First-principles data

compound; symmetry; system; method; remark; result; experimental value
trigonal elemental selenium; #154; tellurium on a lattice site, doped with 1.85% tellurium; HSEsol; -; "calculated largest energy gap near the Fermi level 1.044 eV; calculated E_LUMO − E_HOMO 1.044 eV"; undoped Se (hexagonal, P3121): band gap 1.74 eV (300 K)
Cu₃Sn intermetallic; #59; (1 0 0) slab, t_film = 8.7 Å; revPBE; -; average DOS within approximately ±0.2 eV of the Fermi level 0.312 states/eV per atom; -
Ag₂As₂S₃Te₂Se; #8; -; DFT-PBEsol; -; E_f 0.05 eV/atom; -
CoAl₅ intermetallic; -; (001)-cut slab, thickness ≈ 13 Å, indexed as {111} in the underlying cubic cell; PW91; -; calculated band-gap energy 0.00 eV; -
In₂AlPSb₂; #156; -; PET-MAD-S 1.6 (machine-learned potential); without LO-TO splitting; top zone-centre optical mode 346 cm⁻¹; -
Cd2HgSTe2; Imm2; (010) surface, 6.7 Å film; r2SCAN+rVV10; -; CBM depth below vacuum 4.39 eV; -
SrCaBa₂Zr₄O₁₂; #139; -; LAK; -; calculated band-gap energy 3.96 eV; -
Ga₂TeSe; #160; ultrathin sheet, thickness of 2 layers; HSE06@PBE; -; calculated smallest direct gap 1.631 eV; GaTe0.5Se0.5 (alloy, monoclinic, C2/m): band gap 1.8 eV (nanostructure, photoluminescence)
hafnium titanium sulfide (HfTiS₄); #15; ultrathin sheet, thickness of 2 layers; DFT (r2SCAN); -; CBM depth below vacuum 5.62 eV; -
TiNiSi4; R-3m; (11-20) surface, 5.5 Å film; DFT-PBE; -; average DOS within approximately ±0.2 eV of the Fermi level 0.590 states/eV per atom; -
Bi2O2Se; I4/mmm; (101) surface, 3.7 Å film; PBE+D3(BJ); -; CBM depth below vacuum 3.44 eV; -
TiNbCN(112̄0) surface; #156; t_film = 4.4 Å; PET-OMAD-S (machine-learned potential); -; surface energy 2.47 J/m^2; -
Ag2O3; Fdd2; (010) surface, 9.7 Å film; DFT (r2SCAN); -; surface energy 1.25 J/m^2; -
NbWCN(112̄0) surface; #156; t_film = 7.4 Å; DFT-PBE; -; work function 4.32 eV; -
SnSi2O6; C2; -; rigid-ion Morse (force field); -; volume per atom 14.8 Å3/atom; -
HfNbCN; P-6m2; neutral Hf vacancy, 32-atom cell, from the pure elements; DFT-PBEsol; -; energy of formation 5.37 eV; -